Calculations on InVS2Se2 in Cm (+1.5% uniaxial strain along [001]) with PBE+D3(BJ) yield an a-axis length of 11.22 Å, a b of 3.613 Å, a lattice constant c of 6.718 Å, a volumetric mass density of 4.885 g/cm³, an average nearest-neighbor distance of 2.434 Å and a distance from sulfur to the closest atom in its first coordination shell of 2.327 Å. With DFT-PBEsol, we obtain for RuPd2NiGe2 in P-4m2 (-0.5% biaxial strain in the (001) plane) an a-axis length of 3.616 Å, a lattice constant c of 6.447 Å, a volumetric mass density of 10.20 g/cm³, an average nearest-neighbor distance of 2.429 Å, a distance from ruthenium to the closest atom in its first coordination shell of 2.423 Å and a first-shell Ru bond distance (max.) of 2.557 Å. With DFT-PBE, we obtain for La5CrSn3 in P63/mcm an a-axis length of 9.803 Å and a lattice constant c of 6.804 Å. With PBE+U, we obtain for Ba5Ni4NO13 in Pm an a-axis length of 9.195 Å, a b of 3.989 Å, a lattice constant c of 9.205 Å and a conventional-cell β of 90.00 deg. Calculations on HfZr3C2N2 in Cm with DFT-PBE yield an a-axis length of 10.89 Å, a b of 3.281 Å, a lattice constant c of 5.683 Å, a volumetric mass density of 8.375 g/cm³, an average nearest-neighbor distance of 2.306 Å and a conventional-cell β of 100.0 deg. Calculations on HfTiSbP in P63mc with DFT-PBE yield an a-axis length of 3.728 Å, a lattice constant c of 12.92 Å, a volumetric mass density of 8.096 g/cm³ and an average nearest-neighbor distance of 2.585 Å. With DFT-PBE, we obtain for MnZn4S5 in P3m1 (-0.8% biaxial strain in the (11-20) plane) an a-axis length of 3.854 Å, a lattice constant c of 31.52 Å, a volumetric mass density of 3.876 g/cm³, an average nearest-neighbor distance of 2.357 Å, a distance from manganese to the closest atom in its first coordination shell of 2.397 Å and a first-shell Mn bond distance (max.) of 2.400 Å. Calculations on In2AsP in P3m1 (+2% biaxial strain in the (0001) plane) with DFT-r2SCAN yield an a-axis length of 4.322 Å, a lattice constant c of 6.896 Å, a volumetric mass density of 4.993 g/cm³, an average nearest-neighbor distance of 2.602 Å, a distance from phosphorus to the closest atom in its first coordination shell of 2.573 Å and a first-shell P bond distance (max.) of 2.615 Å. With r2SCAN+D3(BJ), we obtain for WMoTe4 in P21/m (-1.2% uniaxial strain along [010]) an a-axis length of 6.311 Å, a b of 3.457 Å, a lattice constant c of 14.25 Å, a volumetric mass density of 8.454 g/cm³, an average nearest-neighbor distance of 2.734 Å and a distance from molybdenum to the closest atom in its first coordination shell of 2.691 Å. With PBE+U, we obtain for AgMnRhO4 in Imma an a-axis length of 6.075 Å, a b of 6.292 Å and a lattice constant c of 9.094 Å. With DFT-r2SCAN, we obtain for kesterite Cu2ZnSnSe4 in I-4 (-0.75% biaxial strain in the (001) plane) an a-axis length of 5.657 Å, a lattice constant c of 11.49 Å, a volumetric mass density of 5.664 g/cm³, an average nearest-neighbor distance of 2.436 Å, a distance from tin to the closest atom in its first coordination shell of 2.580 Å and a first-shell Sn bond distance (max.) of 2.580 Å. In experiments on unstrained Cu2ZnSnSe4 (I-4), the density is 5.643 g/cm³ (calculated from measured lattice parameters). In experiments on unstrained Cu2ZnSnSe4 (tetragonal, I-4), a = 5.681 Å. With rev-vdW-DF2, we obtain for PbSiCSn in P3m1 an a-axis length of 3.311 Å, a lattice constant c of 17.61 Å, a volumetric mass density of 7.273 g/cm³ and an average nearest-neighbor distance of 2.389 Å. With DFT-PBE, we obtain for wurtzite InP in P63mc an a-axis length of 4.208 Å, a lattice constant c of 6.904 Å, a volumetric mass density of 4.572 g/cm³ and an average nearest-neighbor distance of 2.579 Å. When InP (P63mc) is measured, a = 4.142, c = 6.801 Å (nanostructure, X-ray diffraction). When InP (cubic, F-43m) is measured, the density is 4.81 g/cm³ (300 K). With DFT-PBEsol, we obtain for Ni2Si in Pnma (+0.5% uniaxial strain along [001]) an a-axis length of 4.904 Å, a b of 3.695 Å, a lattice constant c of 7.043 Å, a volumetric mass density of 7.571 g/cm³, an average nearest-neighbor distance of 2.301 Å and a distance from nickel to the closest atom in its first coordination shell of 2.294 Å. In experiments on Ni2Si (orthorhombic Co2Si-type, Pnma), a = 7.061, b = 4.992, c = 3.741 Å (300 K, Pbnm setting, powder x-ray diffraction, on the paper's own axes). In experiments on unstrained Ni2Si (Pnma), the density is 7.405 g/cm³ (X-ray). With DFT-PBE, we obtain for Ru2Cu5Al5 in R3 (-2% biaxial strain in the (0001) plane) an a-axis length of 4.591 Å, a lattice constant c of 26.15 Å, a volumetric mass density of 6.834 g/cm³, an average nearest-neighbor distance of 2.536 Å, a distance from ruthenium to the closest atom in its first coordination shell of 2.505 Å and a first-shell Ru bond distance (max.) of 2.813 Å. With DFT-PBEsol, we obtain for SiO2 in Ama2 (-1% biaxial strain in the (100) plane) an a-axis length of 8.366 Å, a b of 8.771 Å, a lattice constant c of 4.978 Å, a volumetric mass density of 2.185 g/cm³, an average nearest-neighbor distance of 1.619 Å and a distance from silicon to the closest atom in its first coordination shell of 1.619 Å. In the lab, unstrained SiO2 (phase not stated) shows a density of 2.66 g/cm³ (298 K). With DFT-PBE, we obtain for L11 PtCu in R-3m an a-axis length of 2.734 Å, a lattice constant c of 12.98 Å, a volumetric mass density of 15.34 g/cm³ and an average nearest-neighbor distance of 2.678 Å. As measured, it has a = 2.7, c = 12.9 Å (L1_1 (rhombohedral, ordered)). As measured, PtCu (rhombohedral mineral, R-3m) has a density of 15.63 g/cm³ (calculated from X-ray cell). With DFT-PBEsol, we obtain for NaLiH2 in P4/mmm (+2% biaxial strain in the (001) plane) an a-axis length of 3.220 Å, a lattice constant c of 4.411 Å, a volumetric mass density of 1.160 g/cm³, an average nearest-neighbor distance of 2.206 Å, a distance from hydrogen to the closest atom in its first coordination shell of 2.206 Å and a first-shell H bond distance (max.) of 2.277 Å. Calculations on Ni3Sb in Pmmn with DFT-PBE yield an a-axis length of 4.284 Å, a b of 5.332 Å, a lattice constant c of 4.545 Å, a volumetric mass density of 9.528 g/cm³, an average nearest-neighbor distance of 2.591 Å and a minimum nearest-neighbour distance for Ni of 2.585 Å. Experiment gives it a = 4.301, b = 5.35, c = 4.526 Å (diffraction, on the paper's own axes). Calculations on ThBi2 in P4/nmm with DFT-r2SCAN yield an a-axis length of 4.542 Å, a lattice constant c of 9.374 Å, a volumetric mass density of 11.16 g/cm³ and an average nearest-neighbor distance of 3.278 Å. Experimentally, it has a = 4.492 Å (C38). With DFT-PBEsol, we obtain for AgCu2Sn in Pmm2 an a-axis length of 4.416 Å, a b of 5.593 Å, a lattice constant c of 4.989 Å, a volumetric mass density of 9.532 g/cm³, an average nearest-neighbor distance of 2.718 Å and a distance from silver to the closest atom in its first coordination shell of 2.695 Å. With DFT-PBE, we obtain for Ge2N2O in Cmc21 (+0.5% biaxial strain in the (001) plane) an a-axis length of 9.507 Å, a b of 5.879 Å, a lattice constant c of 5.190 Å, a volumetric mass density of 4.334 g/cm³, an average nearest-neighbor distance of 1.818 Å and a distance from oxygen to the closest atom in its first coordination shell of 1.794 Å. In experiments on Ge2N2O (Cmc21), a = 9.312, b = 5.755, c = 5.105 Å (time-of-flight neutron diffraction, on the paper's own axes). With DFT-PBE, we obtain for orthorhombic Ag3Sn (+1.6% biaxial strain in the (010) plane) an a-axis length of 4.975 Å, a b of 5.970 Å, a lattice constant c of 5.318 Å, a volumetric mass density of 9.301 g/cm³, an average nearest-neighbor distance of 2.979 Å and a distance from silver to the closest atom in its first coordination shell of 2.974 Å. Measurements on Ag3Sn (Pmmn) find a = 2.99, c = 4.81 Å (on the paper's own axes). Measurements on unstrained Ag3Sn (Cu3Ti type (oP8), Pmmn) find a density of 9.93 g/cm³. Calculations on Si2CGe in P3m1 with DFT-PBEsol yield an a-axis length of 3.438 Å, a lattice constant c of 11.84 Å, a volumetric mass density of 3.860 g/cm³ and an average nearest-neighbor distance of 2.062 Å. With PBE+D3(BJ), we obtain for Hg2OI in C2/c (+0.8% uniaxial strain along [100]) an a-axis length of 18.06 Å, a b of 7.005 Å, a lattice constant c of 6.642 Å, a volumetric mass density of 8.777 g/cm³, an average nearest-neighbor distance of 2.386 Å and a distance from oxygen to the closest atom in its first coordination shell of 2.138 Å. Experimentally, Hg2OI (C2/c) has a = 17.603, b = 6.981, c = 6.701 Å (crystal structure determination, on the paper's own axes). Calculations on Pb2ZnTe3 in I4/mmm (at 0.5 GPa) with DFT-r2SCAN yield an a-axis length of 4.518 Å, a lattice constant c of 18.40 Å, a volumetric mass density of 7.628 g/cm³, an average nearest-neighbor distance of 2.883 Å, a distance from tellurium to the closest atom in its first coordination shell of 2.723 Å and a first-shell Te bond distance (max.) of 3.195 Å. With DFT-r2SCAN, we obtain for Au3Ag2In2Sn3 in Pm (at 1.5 GPa) an a-axis length of 5.770 Å, a b of 4.049 Å, a lattice constant c of 9.948 Å, a volumetric mass density of 10.41 g/cm³, an average nearest-neighbor distance of 2.845 Å and a distance from tin to the closest atom in its first coordination shell of 2.785 Å. Calculations on LiCrF5 in P21/c with PBE+U yield an a-axis length of 7.504 Å, a b of 7.654 Å, a lattice constant c of 7.848 Å and a conventional-cell β of 118.7 deg. With DFT-PBEsol, we obtain for Sn5GeSi4 in R3m (+1% biaxial strain in the (11-20) plane) an a-axis length of 4.237 Å, a lattice constant c of 53.30 Å, a volumetric mass density of 4.723 g/cm³, an average nearest-neighbor distance of 2.561 Å, a distance from germanium to the closest atom in its first coordination shell of 2.429 Å and a first-shell Ge bond distance (max.) of 2.537 Å. With r2SCAN+D3(BJ), we obtain for monoclinic Se in P21/c (-1% biaxial strain in the (001) plane) an a-axis length of 9.195 Å, a b of 8.043 Å, a lattice constant c of 13.03 Å, a volumetric mass density of 4.358 g/cm³, an average nearest-neighbor distance of 2.337 Å and a distance from selenium to the closest atom in its first coordination shell of 2.334 Å. Experiment gives Se (P21/c) a = 9.31, b = 8.07, c = 12.85 Å (X-ray diffraction, on the paper's own axes). Experiment gives unstrained Se (β, P21/c) a density of 4.8 g/cm³. Calculations on CuBr2 in C2/m (+1.6% biaxial strain in the (001) plane) with r2SCAN+D3(BJ) yield an a-axis length of 7.292 Å, a b of 3.515 Å, a lattice constant c of 6.760 Å, a volumetric mass density of 4.931 g/cm³, an average nearest-neighbor distance of 2.417 Å and a distance from bromine to the closest atom in its first coordination shell of 2.417 Å. In the lab, CuBr2 (monoclinic layered, quasi-1D chains, C2/m) shows a = 7.2, b = 3.5, c = 7 Å (298 K, powder XRD, on the paper's own axes). In the lab, unstrained CuBr2 (C2/m) shows a density of 4.71 g/cm³ (293 K). Calculations on In2AlGaO6 in R3 with DFT-PBE yield an a-axis length of 5.260 Å, a lattice constant c of 13.77 Å, a volumetric mass density of 6.375 g/cm³ and an average nearest-neighbor distance of 1.974 Å.